{"compound": "GaSe", "system": "sheet, on the lattice of GaTe", "method": "HSE06", "theoretical direct band gap [eV]": 1.288}
{"compound": "TiSnBa₂O₆", "space_group": "Pmm2", "method": "LAK", "formation energy [eV/atom]": -3.00}
{"compound": "nickel monoaluminide", "space_group": "R3̄m", "system": "started as CuPt type", "method": "PET-OMAD-S (machine-learned potential)", "G_VRH [GPa]": 60.82, "E_VRH [GPa]": 159.0, "single-crystal elastic constant C11 [GPa]": 218.2, "single-crystal elastic constant C12 [GPa]": 95.52, "single-crystal elastic constant C13 [GPa]": 70.97, "single-crystal elastic constant C33 [GPa]": 335.1, "observed": "NiAl (Pm-3m): shear modulus = 70 GPa (single crystal, aggregate average of measured single-crystal constants); NiAl (B2, Pm-3m): Young's modulus = 206 GPa"}
{"compound": "Mo₃WSe₈", "space_group": "Pmm2", "method": "GLLB-SC", "remark": "doubtful", "effective mass of electrons [m_0]": 0.93}
{"compound": "SnZnCdO₄", "space_group": "Imma", "system": "-4.5% uniaxial strain along [100], other dimensions held", "method": "PBEsol", "average nearest-neighbor distance [Å]": 2.022, "shortest Zn–neighbor distance in the first coordination shell [Å]": 1.951, "longest Zn–X distance (X = first-shell neighbor) [Å]": 2.018}
{"compound": "Al₁₂Co₁₆Mg", "space_group": "I4̄3m", "method": "PBE", "largest on-site spin moment [μB]": 1.410}
{"compound": "MnZr₄P", "space_group": "P4/mcc", "method": "PBE", "largest on-site spin moment [μB]": 1.710}
{"compound": "Lu₈Te", "space_group": "P6̄2m", "system": "-3% uniaxial strain along [11-20]", "method": "r²SCAN", "⟨ε⊥⟩ [%]": 0.701}